In the lab, CdS (P63mc) shows a Poisson's ratio of 0.364 (isotropic average of measured elastic constants), a longitudinal speed of sound of 4.5 km/s (single crystal, 300 K, piezoelectrically active mode) and a Debye temperature of 215 K (from elastic constants, low-temperature limit, T = 0). In the lab, CdS (hexagonal, point group 6mm, P63mc) shows a transverse speed of sound of 1800 m/s (single crystal, shear mode). DFT (PBE) predicts that NaCl-type CdS has a Voigt-Reuss-Hill Poisson ratio ν_VRH of 0.298, a polycrystalline longitudinal sound velocity of 4.505 km s⁻¹, a shear sound speed (polycrystalline) of 2.414 km s⁻¹ and a Debye temperature from elastic constants of 292.5 K.
DFT (PBEsol) predicts that the titanium cadmium carbide Ti2CdC2 in P4mm (external pressure of 10 GPa) has a cell volume per atom of 14.7 Å³ per atom.